Calculated properties

Task: estimate the HSE06@PBE result for ordered AlP0.5As0.5 [R3m] (-1.5% uniaxial strain along [11-20]).
Answer: computed smallest direct gap 2.864 eV

Q: What does GW (G0W0@PBE) give for B3 AlP (+1.5% shear strain between [110] and [001])?
A: The computed smallest direct gap is 4.012 eV.
In experiments on unstrained AlP (zincblende, F-43m), the smallest direct gap is 3.63 eV (at zone centre, extrapolated to 0 K).

Task: estimate the r2SCAN result for BaAl2B2O7 [R32].
Answer: computed smallest direct gap 5.300 eV
Experimentally, it has an optical gap of 6.19 eV.

Task: estimate the HSE06@PBE result for AlGa2N3 [P3m1] (+2% biaxial strain in the (11-20) plane, other dimensions held).
Answer: computed smallest direct gap 3.345 eV
As measured, AlGa2N3 (alloy, P63mc) has a band gap of 4.09 eV (film, photoluminescence peak).

Q: What does PBE give for O4SnZr [Cmmm]?
A: The computed smallest direct gap is 1.746 eV.

Q: What does PBEsol give for Cd3SeTe2 [Imm2]?
A: The computed smallest direct gap is 0.495 eV.

Task: estimate the HSE06 result for Cl5Nb [I4/m].
Answer: computed smallest direct gap 2.793 eV
Experimentally, Cl5Nb (C2/m) has a band gap of 2.7 eV.

Q: What does PBE give for O6SnSr2Ti [P4/mmm]?
A: The computed smallest direct gap is 2.384 eV.

Task: estimate the HSEsol result for wurtzite GaN [P63mc].
Answer: computed smallest direct gap 2.883 eV
In experiments on it, the band gap is 3.4 eV (2H).

Task: estimate the vdW-DF-cx result for Cs2O3Pb [Cmc21].
Answer: computed smallest direct gap 1.415 eV

Q: What does HSEsol give for ordered Sc0.75Al0.25N [I4/mmm]?
A: The computed smallest direct gap is 1.363 eV.

Q: What does HSE06@PBE give for ZrO2 [Pca21] (+3% uniaxial strain along [010], other dimensions held)?
A: The computed smallest direct gap is 5.942 eV.
In experiments on unstrained ZrO2 (monoclinic, P21/c), the smallest direct gap is 5.3 eV (electron energy loss spectroscopy).

Q: What does HSE06@PBE give for PbCdSSe [P3m1] (+0.5% uniaxial strain along [11-20])?
A: The computed smallest direct gap is 1.336 eV.

Q: What does PBE give for SnSSe [P63mc]?
A: The computed smallest direct gap is 0.908 eV.

Q: What does HSE06+D4 give for C [Fd-3m] (-1.5% biaxial strain in the (001) plane, other dimensions held)?
A: The computed smallest direct gap is 6.908 eV.
Experimentally, unstrained C (diamond, Fd-3m) has a smallest direct gap of 7.3 eV.

Task: estimate the r2SCAN result for ordered HfSn0.5Si0.5O4 [I-4m2] (+1% biaxial strain in the (001) plane).
Answer: computed smallest direct gap 4.132 eV

Task: estimate the PBE0 result for ordered GaSb0.25As0.75 [P3m1].
Answer: computed smallest direct gap 1.007 eV
Experiment gives GaSb0.25As0.75 (alloy, F-43m) a band gap of 1.08 eV (film, 300 K, photoemission).

Q: What does PBEsol+U give for ordered BaTi0.5Zr0.5O3 [P4/mmm] (+2% uniaxial strain along [100])?
A: The computed smallest direct gap is 2.496 eV.

Q: What does HSEsol give for ordered AlAs0.875Sb0.125 [Pm] (-2.4% uniaxial strain along [010])?
A: The computed smallest direct gap is 1.815 eV.

Q: What does HSE06@PBE give for LaLu2O6Y [R32]?
A: The computed smallest direct gap is 5.713 eV.

Q: What does AM05 give for Rb4SnO4 [P-1]?
A: The computed smallest direct gap is 2.308 eV.

Q: What does rSCAN give for 4H-CSi (+0.8% biaxial strain in the (0001) plane)?
A: The computed smallest direct gap is 3.796 eV.
When unstrained CSi (cubic, F-43m) is measured, the smallest direct gap is 6.0 eV (300 K).

Task: estimate the HSE06@PBE result for Ge2N4Si [Pm] (+2% biaxial strain in the (001) plane).
Answer: computed smallest direct gap 4.159 eV

Q: What does HSE06@PBE give for W4S5Se3 [P3m1]?
A: The computed smallest direct gap is 1.307 eV.